Simulation summary

DFT-PBEsol run on Zn₂BeS₂Se (No. 44) finished: polycrystalline transverse sound velocity = 3.068 km/s, θ_D from the mean sound velocity = 385.9 K
PET-OMat-S (machine-learned potential) run on FeRbTe₂ (No. 15), +0.75% biaxial strain in the (100) plane finished: V/N = 35.8 Å3/atom
MACE-MPA-0 (machine-learned potential) run on zinc-blende InP (F-43m) finished: bulk modulus K = 69 GPa [measured: bulk modulus = 71.1 GPa (zincblende, 300 K, derived from measured elastic constants, ultrasonic wave velocity)]
DFT-PBE run on beta-germanium nitride, +0.75% uniaxial strain along [1-100] finished: E_strain = 0.436 meV/atom, uniaxial tensile stress (negative in compression) = 1.419 GPa
PBE+D3(BJ) run on SbInSe₂Te (No. 160) finished: calculated density = 6.304 g/cc, avg. NN distance r_NN = 2.853 angstrom, lattice parameter a = 4.121 angstrom, unit-cell parameter c = 28.05 angstrom, mean distance d_avg of the 6 nearest atoms from the In site = 2.897 angstrom
DFT-PBE run on ZnSnS₂ (No. 123) finished: DOS near E_F (about ±0.4 eV) = 0.314 states/eV per atom
DFT-PBE run on gray antimony (Sb), -1% biaxial strain in the (0001) plane (remark: doubtful) finished: DOS near E_F (about ±0.2 eV) = 0.087 states/eV per atom
MACE-MPA-0 (machine-learned potential) run on ordered Hf₀.₇₅Ti₀.₂₅Si (No. 65) finished: G_VRH = 48.04 GPa, Hill-averaged Young's modulus = 125.7 GPa, Poisson's ratio from the Hill-averaged bulk and shear moduli = 0.308, v_L (polycrystal) = 4.679 km/s, polycrystalline transverse sound velocity = 2.464 km/s, θ_D from the mean sound velocity = 311.6 K
GFN1-xTB (tight binding) run on NbSi₃C₂Ge₂ (No. 35) (remark: doubtful: it relaxed to a cell whose proportions differ from the given one's by over 8%) finished: DOS near E_F (about ±0.2 eV) = 1.258 states/eV per atom
MACE-MPA-0 (machine-learned potential) run on ordered Sn₀.₅Si₀.₂₅Ge₀.₂₅O₂ (No. 71), +3% biaxial strain in the (001) plane finished: V/N = 11.2 Å3/atom
DFT-PBE run on TiNbSr₂O₆ (No. 123) finished: calculated density = 5.322 g/cc, avg. NN distance r_NN = 2.149 angstrom, lattice parameter a = 4.007 angstrom, unit-cell parameter c = 8.006 angstrom, mean distance d_avg of the 6 nearest atoms from the Nb site = 2.006 angstrom
SevenNet-l3i5 (machine-learned potential) run on Pb2TiSnO6 (Pmm2), +5.4% shear strain between [010] and [001] finished: E_strain = 6.005 meV/atom, shear stress = 2.833 GPa
DFT (LDA) run on hcp rhenium (remark: doubtful) finished: mean Fermi velocity ⟨v_F⟩ = 5.310 10⁵ m/s
GW (G0W0 from PBE) run on carbon dioxide (No. 180) finished: theoretical electronic band gap = 9.26 eV
PBE+D3(BJ) run on 2H-tungsten diselenide, +1.2% biaxial strain in the (0001) plane finished: lowest optical phonon frequency at Γ (imaginary shown as negative) = 25.19 cm⁻¹, mean high-frequency relative permittivity = 13.18, long-wavelength index of refraction (isotropic average) = 3.630 [measured: unstrained WSe2 (P63/mmc): refractive index = 4.5]
MACE-MPA-0 (machine-learned potential) run on Ti₂PbSrO₆ (No. 121) finished: lowest optical phonon frequency at Γ (imaginary shown as negative) = -154.2 cm⁻¹
r²SCAN+rVV10 run on CdCl2-type nickel(II) chloride (No. 166), -1% biaxial strain in the (0001) plane finished: V/N = 19.3 Å3/atom [measured: unstrained NiCl2 (R-3m): volume = 20.31 Å³/atom (diffraction)]
PBE0@PBE run on PtSnSe₄, 2D sheet, -1.2% uniaxial strain in its plane, at right angles to a shortest lattice vector finished: theoretical lowest direct bandgap = 2.538 eV
r²SCAN+D3(BJ)-ATM run on Ga₃PSb₂ (No. 119) finished: G_VRH = 40.27 GPa, Hill-averaged Young's modulus = 99.87 GPa, elastic stiffness c11 = 125.1 GPa, elastic stiffness c12 = 21.79 GPa, elastic stiffness c13 = 44.87 GPa
DFT (LDA) run on TiMoGe (P3m1) finished: DOS near E_F (about ±0.2 eV) = 0.690 states/eV per atom, mean Fermi velocity ⟨v_F⟩ = 2.717 10⁵ m/s
DFT-PBEsol run on PdCoSi₂ (No. 4), -1.5% biaxial strain in the (001) plane finished: lattice parameter a = 4.521 angstrom, b-axis lattice constant = 4.544 angstrom, unit-cell parameter c = 4.706 angstrom, calculated density = 7.614 g/cc, avg. NN distance r_NN = 2.367 angstrom, d_min(Pd–first shell) = 2.426 angstrom
DFT-PBEsol run on TiPdSi2 (P21/m) finished: DOS near E_F (about ±0.2 eV) = 0.334 states/eV per atom
DFT-HSE06 run on wurtzite Si₀.₅Ge₀.₅ (No. 186) finished: theoretical electronic band gap = 1.02 eV [measured: Si0.5Ge0.5 (alloy, amorphous): optical gap = 1.43 eV (film, hydrogenated a-Si,Ge:H, about 50 at.% Ge, magnetron sputtered, Tauc plot)]
DFT-PBE run on CuPdCoFe (No. 47), -1.5% biaxial strain in the (001) plane finished: DOS near E_F (about ±0.2 eV) = 0.782 states/eV per atom, mean Fermi velocity ⟨v_F⟩ = 2.940 10⁵ m/s, spin polarization near the Fermi level = -59.89 %, maximum spin magnetic moment on a single atom = 2.916 Bohr magnetons
DFT-PBEsol run on NiCoSiS₄ (No. 8) finished: V/N = 15.5 Å3/atom
DFT-PBE run on KTO (No. 160) finished: V/N = 13.1 Å3/atom [measured: KTaO3 (Pm-3m): volume = 12.69 Å³/atom (298 K, diffraction)]
B3LYP+D3(BJ) run on zinc-blende cadmium telluride (No. 216), +1.2% uniaxial strain along [001] finished: theoretical electronic band gap = 1.86 eV [measured: unstrained CdTe (F-43m): band gap = 1.45 eV (298 K)]
PBE0@PBE run on Sn₃ZrS₈ (No. 12), +0.5% uniaxial strain along [010] (remark: doubtful: the k-points may have missed a band edge, or a crossing of bands) finished: theoretical electronic band gap = 1.57 eV
PET-OMAD-S (machine-learned potential) run on HfSi₃O₈ (No. 5), +1.6% uniaxial strain along [001], other dimensions held finished: E_strain = 0.539 meV/atom, uniaxial tensile stress (negative in compression) = 0.597 GPa
PBE+D3 run on tsumoite (bismuth monotelluride) finished: V/N = 34.8 Å3/atom [measured: volume = 33.89 Å³/atom (diffraction)]
DFT (LDA) run on NiAl4 (C2/m) finished: lattice parameter a = 9.571 angstrom, b-axis lattice constant = 2.724 angstrom, unit-cell parameter c = 6.683 angstrom, calculated density = 3.878 g/cc, avg. NN distance r_NN = 2.487 angstrom, β (conventional cell) = 125.0 deg
PET-MAD-S 1.6 (machine-learned potential) run on ordered In₀.₇₅Ga₀.₂₅Se (No. 121) finished: V/N = 27.3 Å3/atom